Computed values

Within GW (G0W0 from PBE), the niobium oxide Nb2O5 [P2/m] is found to have a computed band gap of 2.73 eV. Experimentally, Nb2O5 (P2/m) has a band gap of 3.1 eV (monoclinic, powder, diffuse reflectance spectroscopy).